First-principles data

tetragonal WMoGe₂Si₂ (space group I4₁md)
functional: PBEsol
density: 9.455 g/cc
average distance from each atom to its closest neighbor: 2.616 Å
lattice parameter a: 4.597 Å
lattice constant c: 16.00 Å
mean bond length at the W site for 10-fold coordination: 2.655 Å
mean bond length at the Mo site for 10-fold coordination: 2.653 Å

TaNb3C2N2 (space group I4/mmm)
functional: r2SCAN
density: 9.696 g/cc
average distance from each atom to its closest neighbor: 2.212 Å
lattice parameter a: 4.439 Å
lattice constant c: 8.895 Å
mean bond length at the Nb site for 6-fold coordination: 2.224 Å
mean bond length at the Ta site for 6-fold coordination: 2.213 Å

BTaO4 (space group I41/amd)
functional: PBE
density: 7.795 g/cc
average distance from each atom to its closest neighbor: 1.578 Å
lattice parameter a: 6.280 Å
lattice constant c: 5.526 Å
mean bond length at the Ta site for 8-fold coordination: 2.087 Å
experimental value: density 7.86 g/cm³ (behierite), a = 6.213, c = 5.486 Å (diffraction)

tetragonal SiC₃ (space group P4̄m2)
functional: PBEsol
density: 3.349 g/cc
average distance from each atom to its closest neighbor: 1.685 Å
mean bond length at the Si site for 4-fold coordination: 1.831 Å
mean bond length at the C site for 4-fold coordination: 1.702 Å

Y2Ge2O7 (space group C2/m)
functional: PBEsol
density: 4.687 g/cc
average distance from each atom to its closest neighbor: 1.843 Å
lattice parameter a: 6.970 Å
unit cell dimension b: 9.120 Å
lattice constant c: 4.959 Å
conventional unit-cell parameter β: 102.1 °

Pb2Cd2Se3S (space group I4/mmm)
functional: LDA
density: 7.873 g/cc
average distance from each atom to its closest neighbor: 2.848 Å
lattice parameter a: 5.754 Å
lattice constant c: 11.57 Å
mean bond length at the S site for 6-fold coordination: 2.851 Å
mean bond length at the Se site for 6-fold coordination: 2.893 Å

tetragonal Au₄KGe₂ (space group I4/mcm)
functional: PBE
density: 10.16 g/cc
average distance from each atom to its closest neighbor: 2.744 Å
lattice parameter a: 8.938 Å
lattice constant c: 7.957 Å
mean bond length at the Ge site for 8-fold coordination: 2.863 Å

orthorhombic LiGeTaO₅ (space group Pnma)
functional: PBE
density: 5.612 g/cc
average distance from each atom to its closest neighbor: 1.824 Å
lattice parameter a: 7.737 Å
unit cell dimension b: 6.794 Å
lattice constant c: 7.667 Å
mean bond length at the Ta site for 5-fold coordination: 1.971 Å

Sn2Pb6Se5Te2S (space group Pm)
functional: PBEsol
density: 7.713 g/cc
average distance from each atom to its closest neighbor: 2.953 Å
lattice parameter a: 8.707 Å
unit cell dimension b: 4.326 Å
lattice constant c: 12.36 Å
conventional unit-cell parameter β: 90.64 °

trigonal CoPdFeNi (space group P31m)
functional: PBE
density: 9.355 g/cc
average distance from each atom to its closest neighbor: 2.558 Å
lattice parameter a: 4.528 Å
lattice constant c: 8.394 Å
mean bond length at the Fe site for 12-fold coordination: 2.593 Å
mean bond length at the Pd site for 12-fold coordination: 2.606 Å

tetragonal Ga₂V₅Nb (space group P4̄m2)
functional: PBE
density: 7.002 g/cc
average distance from each atom to its closest neighbor: 2.438 Å
lattice parameter a: 4.909 Å
lattice constant c: 4.793 Å
mean bond length at the V site for 14-fold coordination: 2.826 Å
mean bond length at the Nb site for 14-fold coordination: 2.853 Å

monoclinic Ga₃AlO₆ (space group Cm)
functional: PBEsol
density: 5.389 g/cc
average distance from each atom to its closest neighbor: 1.857 Å
lattice parameter a: 12.15 Å
unit cell dimension b: 3.006 Å
lattice constant c: 5.774 Å
conventional unit-cell parameter β: 104.0 °